First-principles data

Experimentally, ScN (Fm-3m) has a volume of 10.94 Å³/atom (diffraction). GGA-PBEsol gives rock-salt ScN in Fm-3m a V/N of 11.1 Å³/atom.
r²SCAN gives CdMg3O4 in P3m1 (+3.6% shear strain between [0001] and [11-20]) a calculated lowest direct band-gap energy E_dir of 1.597 eV.
r²SCAN gives AlTaO4 in Cmc21 (+6.75% shear strain between [001] and [010]) (remark: doubtful) an electron band mass of 2.24 m0.
r²SCAN predicts that RbIn2FeF10 in Pmma has a magnetization M of 0.00 μ_B/atom.
GGA-PBEsol gives CoNiSi in F-43m (remark: doubtful) a largest local spin magnetic moment μ_spin of 0.973 μB.
GGA-PBE predicts that HfNbV2O8 in C2/m (-1.2% biaxial strain in the (100) plane) has a maximum first-shell bond length around niobium of 2.029 angstrom and an out-of-plane strain normal to (100) of 1.673 %.
GGA-PBE gives GeSi2 in C2/c (-3.6% biaxial strain in the (001) plane, other dimensions held) an avg. NN distance r_NN of 2.319 angstrom, a shortest Si–X distance (X in the first shell) of 2.296 angstrom and a maximum first-shell bond length around silicon of 2.401 angstrom.
GGA-PBEsol predicts that ordered Ga0.5Al0.5P in Cm has a heat of formation of -0.48 eV per atom.
HSE06@PBE gives ordered Na0.5Li1.5CO3 in C2/m (at 12 GPa) a calculated electronic band gap of 6.39 eV.
r²SCAN+rVV10 predicts that an isolated sheet of CrBr3 (+0.5% biaxial strain in its plane) has a magnetization M of 0.75 μ_B/atom.
LDA predicts that SbTe in Fm-3m (remark: doubtful) has a near-Fermi-level density of states (DOS, window half-width ≈ 0.2 eV) of 0.659 states/eV per atom and a mean Fermi speed of 13.31 10⁵ m/s.
SevenNet-0 (machine-learned potential) predicts that Co3V4Sn4 in P3m1 has a heat of formation of -0.02 eV per atom.